Simulation summary

revPBE gives MoBi2O6 (space group No. 64) a calculated energy band gap of 0.18 eV. Experiment gives MoBi2O6 (Pca21) an optical gap of 2.77 eV (indirect-gap Tauc analysis, UV-Vis DRS Tauc plot).
HSEsol gives CaSr (space group No. 123) a calculated energy band gap of 0.00 eV.
PBE predicts that Zr2O3Se (space group Pmm2) has a calculated energy band gap of 1.38 eV.
r2SCAN gives Hg6SeSTe4 (space group No. 21) a calculated energy band gap of 0.00 eV.
PBE0@PBE predicts that NbNaN2 (space group No. 166) (uniaxial [1-100] strain of +2%, laterally clamped) has a calculated energy band gap of 2.71 eV.
PBE gives TiCuO2 (space group No. 166) (ε_biax = +4.5% in the (0001) plane) a calculated energy band gap of 0.00 eV.
revTPSS predicts that Ba3SnTi2O9 (space group P4/mmm) has a calculated energy band gap of 1.82 eV.
PBEsol predicts that Sn4PbSeTe4 (space group No. 107) has a calculated energy band gap of 0.18 eV.
PBEsol gives Sn3In2Ag2Au3 (space group No. 6) (at p = 1.5 GPa) a calculated energy band gap of 0.00 eV.
HSE06@PBE gives a 2D sheet of SnGeS2Se2 a calculated energy band gap of 0.83 eV.
PBE0@PBE gives SnSi2O6 (space group No. 21) (at p = 10 GPa) a calculated energy band gap of 5.56 eV.
PBEsol+D3 predicts that GaCuCl4 (space group No. 65) has a calculated energy band gap of 0.15 eV.
GW (G₀W₀@PBE) gives AlGaSb2 (space group No. 156) a calculated energy band gap of 0.64 eV.
PBEsol gives Al2Sc3N5 (space group No. 166) (+4.5% [1-100]/[0001] shear strain) a calculated energy band gap of 0.28 eV.
PBEsol gives Nb2CAs MAX phase (ε_biax = +1.2% in the (0001) plane) a calculated energy band gap of 0.00 eV. Experimentally, unstrained Nb2CAs (MAX phase, P63/mmc) has a band gap of 0 eV (a metal, no gap).
HSE06@PBE gives GeSiO4 (space group No. 82) (uniaxial [001] strain of +2%, laterally clamped) a calculated energy band gap of 6.65 eV.
HSE06@PBE predicts that RbO (space group No. 71) has a calculated energy band gap of 3.44 eV.
vdW-DF2 predicts that W2SO9 (space group Cmmm) has a calculated energy band gap of 0.00 eV.
r2SCAN predicts that NbWS2Te2 (space group No. 187) has a calculated energy band gap of 0.00 eV.
r2SCAN predicts that BaH2 (space group No. 225) has a calculated energy band gap of 1.67 eV.
HSE06 gives VHfO4 (space group No. 7) a calculated energy band gap of 2.54 eV.
BLYP predicts that Mo4ZrHfN6 (space group No. 146) (ε_biax = -1.6% in the (0001) plane) has a calculated energy band gap of 0.00 eV.
HSE06@PBE predicts that Zn3MgO4 (space group No. 121) (ε_biax = -0.75% in the (001) plane) has a calculated energy band gap of 2.99 eV. Experiment gives Mg0.25Zn0.75O (alloy, wurtzite, P63mc) a band gap of 3.8 eV (film, 300 K, optical absorption).
HSE06@PBE predicts that InAgRb2Cl6 double perovskite (ε_biax = -1% in the (001) plane) has a calculated energy band gap of 2.26 eV.